r2SCAN+rVV10 run on HfZrO2S2 in P21 finished: net spin moment = 0.00 μ_B/atom
DFT (r2SCAN) run on Sm2SbN in P4/nmm finished: theoretical density = 7.42 g/cm³, E_compound − E_competing phases = 35 meV/atom, density of states at the Fermi level = 0.098 per eV per atom
DFT (r2SCAN) run on orthorhombic Nb2NaO4 in No. 25 finished: theoretical density = 5.08 g/cm³, E_compound − E_competing phases = 92 meV/atom, cohesive energy of the solid = 6.16 eV atom⁻¹, density of states at the Fermi level = 0.28 per eV per atom
DFT (PBE) run on tetragonal Os2KO6 in No. 123 finished: calculated band gap = 0.00 eV; vs lab value: Os2KO6 (phase not stated): band gap = 0 eV (a metal, no gap)
G0W0@HSE06 run on K2PdCl4 in P4/mmm finished: smallest direct quasiparticle gap from G0W0 on top of HSE06 = 4.87 eV, E_g^dir − E_g (HSE06+G0W0) = 0.17 eV; vs lab value: optical gap = 1.83 eV (single crystal, 8 K, optical absorption)
DFT (r2SCAN) run on tetragonal MgThSi in No. 139 finished: bulk modulus K = 83 GPa
r2SCAN+U run on tetragonal MnNaF3 in No. 140 finished: maximum magnetic moment on an individual atom = 4.20 μ_B, saturation magnetization = 0.00 T, energy of the lowest non-ferromagnetic order relative to the ferromagnetic state = -30 meV per magnetic atom
DFT (PBE) run on cubic Os7Hf4Ge6 in No. 229 finished: formation energy from the elements = -0.42 eV atom⁻¹
r2SCAN+rVV10 run on 1T-GeI2 finished: mean atomic volume = 35.5 Å³ per atom; vs lab value: GeI2 (P-6m2): volume = 32.94 Å³/atom (diffraction)
DFT (r2SCAN) run on monoclinic WBr2Cl2 in No. 13 finished: calculated band gap = 0.42 eV
r2SCAN+U run on tetragonal FeKF4 in No. 88 finished: maximum magnetic moment on an individual atom = 3.91 μ_B, saturation magnetization = 0.00 T, energy of the lowest non-ferromagnetic order relative to the ferromagnetic state = -4 meV per magnetic atom
RPBE run on trigonal Tl2SiTeO6 in No. 163, compare: mixture finished: RPBE equilibrium volume = 23.07 Å³ per atom, formation energy computed using the RPBE functional = -1.320 eV atom⁻¹
DFT (r2SCAN) run on tetragonal W2BaNaO6 in No. 123 finished: mean atomic volume = 12.5 Å³ per atom
rev-vdW-DF2 run on monoclinic CsAs4O6F in No. 6 finished: net spin moment = 0.00 μ_B/atom
DFT (PBE) run on Al(OH)F2 in I4122 finished: theoretical density = 2.23 g/cm³, E_compound − E_competing phases = 10 meV/atom, cohesive energy of the solid = 4.91 eV atom⁻¹
DFT (r2SCAN) run on Nb2Co7Pt11 in P4/mmm finished: theoretical density = 16.10 g/cm³, E_compound − E_competing phases = 40 meV/atom, cohesive energy of the solid = 5.75 eV atom⁻¹, density of states at the Fermi level = 0.37 per eV per atom
DFT (r2SCAN) run on monoclinic NbTiSrRbO6 in No. 6 finished: mean atomic volume = 12.8 Å³ per atom
DFT (PBEsol) run on Li3Zn2VN4 in C2 finished: net spin moment = 0.00 μ_B/atom
r2SCAN+rVV10 run on orthorhombic ScGdS3 in No. 62 finished: mean atomic volume = 21.3 Å³ per atom; vs lab value: volume = 21.24 Å³/atom (diffraction)
DFT (r2SCAN) run on YCoSi2 in Cmcm finished: theoretical density = 5.33 g/cm³, E_compound − E_competing phases = 61 meV/atom, cohesive energy of the solid = 5.24 eV atom⁻¹, density of states at the Fermi level = 0.29 per eV per atom
r2SCAN+D4 run on PH5F4 in Cm finished: net spin moment = 0.00 μ_B/atom
DFT (PBE) run on rhombohedral NiBa3O4 in No. 167 finished: mean atomic volume = 18.8 Å³ per atom
r2SCAN+U run on orthorhombic Co2TeO6 in No. 18 finished: net spin moment = 0.00 μ_B/atom
hybrid DFT (HSE06) run on orthorhombic K2O2 in No. 64 finished: calculated band gap = 3.96 eV